## KTaO3 in Pm-3m, -0.75% biaxial strain in the (110) plane
WC results
volume per atom: 12.5 A^3/atom
experiment: unstrained KTaO3 (Pm-3m): volume = 12.69 Å³/atom (298 K, diffraction)

## Sn2OFBr in Cmme
HSE06 results
remark: doubtful: the cell's symmetry or starting geometry may have kept it from a lower structure
calculated band gap: 2.41 eV

## Zr2MoAu in Fm-3m
PBEsol results
wavenumber of the lowest-lying optical phonon at the Brillouin zone centre (negative if imaginary): 125.9 cm⁻¹
λ_ep: 0.422
mean free path l_e of conduction electrons at 300 K: 5.054 nm

## Rb2Ga2SeTe3 in C2
SevenNet-l3i5 (machine-learned potential) results
bulk modulus K: 17 GPa

## Ag2NiSi in P63/mmc
HSE06 results
density of states N(E) averaged over approximately E_F ± 0.2 eV: 0.301 states/eV per atom

## Sc6As2PSe3 in C2/m, +2.4% uniaxial strain along [100]
OFR2 results
density of states N(E) averaged over approximately E_F ± 0.4 eV: 0.409 states/eV per atom
E(ε) − E(0): 4.976 meV atom⁻¹
longitudinal stress in uniaxial tension (+) or compression (−): 3.481 GPa

## Cd4Mg2STe5 in P3m1
PET-OMat-S+D3(BJ) (machine-learned potential) results
remark: without LO-TO splitting
highest-frequency Γ mode without LO–TO splitting: 290 cm⁻¹

## PdIn2 in I4/mcm
r2SCAN results
volume per atom: 20.5 A^3/atom